DFT results

[MACE-MPA-0 (machine-learned potential)] MgSiO3 (C2/m): G_VRH = 57.35 GPa, polycrystalline Young's modulus (Hill) = 154.6 GPa, Poisson's ratio (Voigt–Reuss–Hill average) = 0.348, isotropic aggregate V_P = 8.348 km/s, transverse elastic wave velocity in the polycrystal = 4.028 km/s, elastic Debye temperature θ_D = 638.0 K; vs expt.: MgSiO3 (Pbca): Poisson's ratio = 0.215 (295 K, Voigt-Reuss-Hill average of measured elastic constants); MgSiO3 (enstatite, Pbca): Debye temperature = 734 K (298 K, from elastic constants); MgSiO3 (orthorhombic): transverse speed of sound = 4.864 km/s (single crystal, 298 K, Hill average from single-crystal elastic constants, Brillouin scattering); MgSiO3 (perovskite): shear modulus = 175 GPa (aggregate average, Brillouin spectroscopy); MgSiO3 (perovskite, Pnma): longitudinal speed of sound = 10.88 km/s (298 K); MgSiO3 (phase not stated): Young's modulus = 90 GPa (ceramic)
[MACE-MPA-0+D3(BJ) (machine-learned potential)] ZrSiSe (P4/nmm), in the ZrSiTe lattice: G_VRH = 36.86 GPa, polycrystalline Young's modulus (Hill) = 84.37 GPa, elastic constant C11 = 181.7 GPa, elastic constant C12 = 29.61 GPa, elastic constant C13 = 37.26 GPa, elastic constant C33 = 19.59 GPa
[PET-OMat-S (machine-learned potential)] ordered CoNiSn0.5Si3.5 (Fmm2): G_VRH = 48.91 GPa, polycrystalline Young's modulus (Hill) = 132.2 GPa
[MACE-MPA-0 (machine-learned potential)] GaBNP (P3m1): G_VRH = 59.76 GPa, polycrystalline Young's modulus (Hill) = 150.3 GPa, elastic constant C11 = 197.0 GPa, elastic constant C12 = 68.67 GPa, elastic constant C13 = 42.70 GPa, elastic constant C33 = 229.5 GPa
[PET-OMAD-S+D3(BJ) (machine-learned potential)] LiPSe2 (Cc): G_VRH = 25.16 GPa, polycrystalline Young's modulus (Hill) = 61.43 GPa, frequency of the highest optical mode at Γ in the computed cell = 385.1 cm⁻¹, Poisson's ratio (Voigt–Reuss–Hill average) = 0.221, isotropic aggregate V_P = 3.972 km/s, transverse elastic wave velocity in the polycrystal = 2.378 km/s
[MACE-MPA-0 (machine-learned potential)] ordered Mg0.25Cd0.5Zn0.25O (Pm): G_VRH = 27.99 GPa, polycrystalline Young's modulus (Hill) = 76.59 GPa
[GFN1-xTB (tight binding)] ordered Sn0.875Ge0.125 (P-43m): G_VRH = 16.56 GPa, polycrystalline Young's modulus (Hill) = 45.54 GPa, elastic constant C11 = 77.35 GPa, elastic constant C12 = 52.24 GPa, elastic constant C44 = 19.94 GPa, Poisson's ratio (Voigt–Reuss–Hill average) = 0.375
[LDA] Hg4Te3Se (P-43m), on the lattice of Cd4Te3Se (remark: doubtful: the k-mesh, or the interpolation on it, may be too coarse): G_VRH = 10.68 GPa, polycrystalline Young's modulus (Hill) = 30.07 GPa, elastic constant C11 = 61.92 GPa, elastic constant C12 = 50.45 GPa, elastic constant C44 = 16.18 GPa, Poisson's ratio (Voigt–Reuss–Hill average) = 0.408
[SevenNet-0 (machine-learned potential)] Zn6S4SeTe (P3m1): G_VRH = 23.08 GPa, polycrystalline Young's modulus (Hill) = 61.67 GPa, elastic constant C11 = 95.29 GPa, elastic constant C12 = 50.17 GPa, elastic constant C13 = 41.45 GPa, elastic constant C33 = 106.4 GPa
[PBEsol] ordered Si0.5Ge0.5 (C2/m): G_VRH = 56.49 GPa, polycrystalline Young's modulus (Hill) = 137.6 GPa, Poisson's ratio (Voigt–Reuss–Hill average) = 0.217, empirically predicted hardness H_V = 8.531 GPa, isotropic aggregate V_P = 6.310 km/s
[PET-OMAD-S (machine-learned potential)] SnSiS4 (I-4): G_VRH = 12.00 GPa, polycrystalline Young's modulus (Hill) = 29.70 GPa, elastic constant C11 = 35.16 GPa, elastic constant C12 = 0.50 GPa, elastic constant C13 = 19.16 GPa, elastic constant C33 = 32.87 GPa
[PBEsol] ordered Cd0.5Hg0.5Se (P-4m2): G_VRH = 14.79 GPa, polycrystalline Young's modulus (Hill) = 40.52 GPa, elastic constant C11 = 76.89 GPa, elastic constant C12 = 32.51 GPa, elastic constant C13 = 46.37 GPa, elastic constant C33 = 62.42 GPa
[PET-MAD-S 1.6 (machine-learned potential)] Sn2GePb (Pmm2): G_VRH = 17.79 GPa, polycrystalline Young's modulus (Hill) = 46.71 GPa
[PET-OMAD-S (machine-learned potential)] ZrHf3CAs3 (Amm2): G_VRH = 73.18 GPa, polycrystalline Young's modulus (Hill) = 186.6 GPa
[Stillinger-Weber (force field)] ordered Cd0.5Zn0.5S0.5Se0.5 (Pmm2): G_VRH = 36.44 GPa, polycrystalline Young's modulus (Hill) = 92.91 GPa, Poisson's ratio (Voigt–Reuss–Hill average) = 0.275, isotropic aggregate V_P = 4.822 km/s, transverse elastic wave velocity in the polycrystal = 2.686 km/s, elastic Debye temperature θ_D = 309.8 K
[PET-MAD-S 1.6 (machine-learned potential)] ordered AlAs0.5Sb0.5 (P3m1): G_VRH = 32.12 GPa, polycrystalline Young's modulus (Hill) = 81.48 GPa, elastic constant C11 = 103.3 GPa, elastic constant C12 = 39.84 GPa, elastic constant C13 = 28.70 GPa, elastic constant C33 = 127.0 GPa
[PBEsol] Hf2P2S (P-3m1): G_VRH = 35.87 GPa, polycrystalline Young's modulus (Hill) = 92.21 GPa, elastic constant C11 = 93.51 GPa, elastic constant C12 = 46.34 GPa, elastic constant C13 = 55.21 GPa
[SevenNet-0 (machine-learned potential)] rock-salt HfN: G_VRH = 93.22 GPa, polycrystalline Young's modulus (Hill) = 251.8 GPa, elastic constant C11 = 490.0 GPa, elastic constant C12 = 175.7 GPa, elastic constant C44 = 64.78 GPa, Poisson's ratio (Voigt–Reuss–Hill average) = 0.350; vs expt.: shear modulus = 141 GPa (isotropic average), Young's modulus = 464 GPa (NaCl type), C11 = 679 GPa (295 K, neutron scattering), C12 = 119 GPa (295 K, neutron scattering), C44 = 150 GPa (295 K, neutron scattering), Poisson's ratio = 0.25 (cubic)
[MACE-MPA-0 (machine-learned potential)] Ga5N2P3 (Imm2): G_VRH = 42.44 GPa, polycrystalline Young's modulus (Hill) = 108.1 GPa
[PET-OMat-S (machine-learned potential)] Al8Pd4Th (I4/mmm): G_VRH = 64.60 GPa, polycrystalline Young's modulus (Hill) = 164.6 GPa, elastic constant C11 = 226.0 GPa, elastic constant C12 = 76.42 GPa, elastic constant C13 = 69.17 GPa, elastic constant C33 = 212.0 GPa
[PET-OMat-S (machine-learned potential)] Ga2Cr3W3 (Pmm2): G_VRH = 103.9 GPa, polycrystalline Young's modulus (Hill) = 266.3 GPa
[rigid-ion Morse (force field)] stishovite (SiO2) (P42/mnm): G_VRH = 144.7 GPa, polycrystalline Young's modulus (Hill) = 373.5 GPa, elastic constant C11 = 457.4 GPa, elastic constant C12 = 127.1 GPa, elastic constant C13 = 247.7 GPa, elastic constant C33 = 603.9 GPa; vs expt.: shear modulus = 220 GPa (stishovite (rutile structure), 298 K, isotropic average), Young's modulus = 536.2 GPa (single crystal, Hill average of measured single-crystal constants), C11 = 453 GPa (stishovite (rutile structure), 298 K), C12 = 211 GPa (stishovite (rutile structure), 298 K), C13 = 203 GPa (stishovite (rutile structure), 298 K), C33 = 776 GPa (stishovite (rutile structure), 298 K)
[PET-OMat-S (machine-learned potential)] calcite-type AlBO3 (R-3c): G_VRH = 125.7 GPa, polycrystalline Young's modulus (Hill) = 311.7 GPa, elastic constant C11 = 471.4 GPa, elastic constant C12 = 139.3 GPa, elastic constant C13 = 86.00 GPa, elastic constant C33 = 294.1 GPa
[SevenNet-l3i5 (machine-learned potential)] ScGaN2 (P3m1): G_VRH = 50.17 GPa, polycrystalline Young's modulus (Hill) = 135.4 GPa, elastic constant C11 = 243.0 GPa, elastic constant C12 = 119.1 GPa, elastic constant C13 = 114.1 GPa, elastic constant C33 = 185.2 GPa